ordered Cs0.5K0.5F (P4/mmm, No. 123) / PBE+D3 / single-crystal elastic constant C33 54.37 GPa / single-crystal elastic constant C44 8.15 GPa
Mo-Nb-Ag-Al compound MoNbAg2Al4 (Pmm2, No. 25), biaxially strained by -1.6% in the (100) plane / PBEsol / cell volume per atom 15.7 A^3/atom
tungsten molybdenum carbide WMo6C7 (P-6m2, No. 187) / PBEsol / average DOS within approximately ±0.4 eV of the Fermi level 0.214 states/eV per atom
strontium scandium tantalum oxide Sr2ScTaO6 (P4/mmm, No. 123) / PBE (remark: doubtful) / hole effective mass m_h* harmonically averaged over directions 1.570 m_e
Ta-Ir compound TaIr3 (Pm-3m, No. 221), at the lattice parameters of HfIr3 / PBE / mean distance to the closest neighbouring atom 2.804 Å / mean distance d_avg of the 12 nearest atoms from the Ta site 2.804 Å
Sn2GeSiO8 (Pm, No. 6), biaxially strained by +0.75% in the (001) plane / PBEsol / hole effective mass m_h* harmonically averaged over directions 1.493 m_e / energy relative to the unstrained structure 0.975 meV atom⁻¹ / average in-plane normal stress (+ tensile, − compressive) 2.266 GPa
K3PBr6 (Fm-3m, No. 225), pressurized to 1 GPa / HSE06 / theoretical band gap E_g 3.32 eV
hafnium chromium nitride Hf2CrN3 (P-3m1, No. 164), biaxially strained by +4.5% in the (0001) plane / PBE+rVV10L / average DOS within approximately ±0.2 eV of the Fermi level 0.347 states/eV per atom / spin polarization P close to the Fermi level -44.15 % / maximum local spin moment 1.525 μ_B / energy relative to the unstrained structure 56.27 meV atom⁻¹ / average in-plane normal stress (+ tensile, − compressive) 17.83 GPa
ordered WS0.5Se1.5 (Pmm2, No. 25) / LDA (remark: doubtful: it includes the strain energy of another functional's geometry) / energy relative to the Pmn21 ordering 0.719 meV atom⁻¹
rock-salt gallium monoarsenide (Fm-3m, No. 225) / LDA / cell volume per atom 18.3 A^3/atom; vs expt.: GaAs (F-43m): volume = 22.59 Å³/atom (diffraction)
GdFeO3-type barium zirconium trisulfide, biaxially strained by +3% in the (010) plane / PBE0@PBE / theoretical band gap E_g 2.70 eV; vs expt.: unstrained BaZrS3 (Pnma): band gap = 1.78 eV (powder, diffuse reflectance)
nickel (Fm-3m, No. 225), face-centered cubic starting structure / LDA / single-crystal elastic constant C12 212.1 GPa / single-crystal elastic constant C44 156.8 GPa / maximum local spin moment 0.652 μ_B / Hill-averaged Poisson ratio 0.308 / polycrystalline longitudinal elastic wave velocity v_l 6.520 km/s / polycrystalline transverse sound velocity 3.432 km/s; vs expt.: C12 = 150.8 GPa (fcc), C44 = 123.5 GPa (single crystal, 298 K), ordered moment = 0.62 μB (for Ni, neutron scattering), Poisson's ratio = 0.306 (isotropic, unmagnetised), longitudinal speed of sound = 5600 m/s (298 K), transverse speed of sound = 2929 m/s (293 K, unmagnetised, soft)
Ni11Ge2Se4 (P4mm), -1.2% biaxial strain in the (001) plane / LDA / theoretical band gap E_g 0.00 eV
Heusler TiFe2Sn (Fm-3m), -1.5% biaxial strain in the (001) plane / LDA / mean magnitude of the group velocity on the Fermi surface 1.949 10⁵ m/s / energy relative to the unstrained structure 7.345 meV atom⁻¹ / average in-plane normal stress (+ tensile, − compressive) -6.299 GPa
Ta-Co-Rh-Cu compound Ta4Co6RhCu (Cm, No. 8), biaxially strained by -2.4% in the (100) plane / SevenNet-l3i5 (machine-learned potential) / energy relative to the unstrained structure 13.80 meV atom⁻¹ / average in-plane normal stress (+ tensile, − compressive) -7.083 GPa
Al3P2As (P3m1) / PET-OMAD-S (machine-learned potential) / cell volume per atom 21.2 A^3/atom
ordered W0.25Mo0.75O3 (Pm, No. 6), +2.4% [100] uniaxial strain, lateral dimensions fixed / PBEsol / hole effective mass m_h* harmonically averaged over directions 1.817 m_e
Hf2MnCo (P4/mmm), P4/mmm order with 67% unlike pairs / PBEsol / average DOS within approximately ±0.4 eV of the Fermi level 0.811 states/eV per atom / total energy with respect to the P4/mmm configuration with 33% unlike-atom pairs 23.08 meV atom⁻¹
magnesium zinc sulfide MgZn5S6 (R3, No. 146) / SevenNet-0 (machine-learned potential) / ΔH_f -0.90 eV/atom
rutile manganous fluoride (P4_2/mnm, No. 136) / PBE / K_0 85 GPa; vs expt.: bulk modulus = 89.44 GPa (rutile, 293 K, adiabatic, Hill average of single-crystal constants, pulse ultrasonic)
zirconium(III) nitride (P6_3/mmc, No. 194), biaxially strained by +2.25% in the (10-10) plane / PBE / cell volume per atom 12.5 A^3/atom; vs expt.: unstrained ZrN (Fm-3m): volume = 11.99 Å³/atom (diffraction)
Ni-Cu-Al compound NiCuAl2 (P4/mmm, No. 123) / r2SCAN / cell volume per atom 12.3 A^3/atom
tungsten titanium nitride WTiN (Pmn2_1, No. 31) / LAK / average DOS within approximately ±0.2 eV of the Fermi level 0.460 states/eV per atom
Bi2Te2Se, sheet, on the lattice of Bi2Te2S / PBE (remark: doubtful) / E_vac − E_CBM 4.26 eV